Simulation summary

Compound & Space group & Case & Functional & Formation energy per atom [eV/atom] & measured \\
\hline
Mg4Rh3Sb & Im-3m & - & r²SCAN & -0.3 & - \\
Na$_3$AlH$_6$ & R-3 & - & GGA-PBEsol & -0.2 & Na3AlH6 (P21/c): formation enthalpy = -238 kJ/mol \\
NaSrLaBr$_6$ & P-31c & - & r²SCAN & -2.2 & - \\
ordered Cs$_2$TeSe$_{1.5}$S$_{0.5}$ & P2$_1$/m & - & r2SCAN+rVV10 & -1.0 & - \\
Na$_2$MgSiS$_4$ & I-4 & - & r²SCAN & -1.3 & - \\
LiBiTe$_2$ & R-3m & - & r2SCAN+rVV10 & -0.6 & - \\
SrZrV$_2$O$_8$ & C2/m & - & r2SCAN+rVV10 & -3.1 & - \\
RaPdAs & P6$_3$/mmc & - & r²SCAN & -1.0 & - \\
Li$_2$Hg$_2$Al & R-3m & - & r²SCAN & -0.2 & - \\
OsP2 & P21/m & no spin & r²SCAN & -0.4 & OsP2 (Pnnm): formation enthalpy = -31.5 kcal/mol (298 K) \\
PdGeS & P2$_1$3 & - & r²SCAN & -0.5 & - \\
cubic K$_3$Bi & Fm-3m & - & r2SCAN+rVV10 & -0.5 & K3Bi (P63/mmc): formation enthalpy = -226.4 kJ/mol \\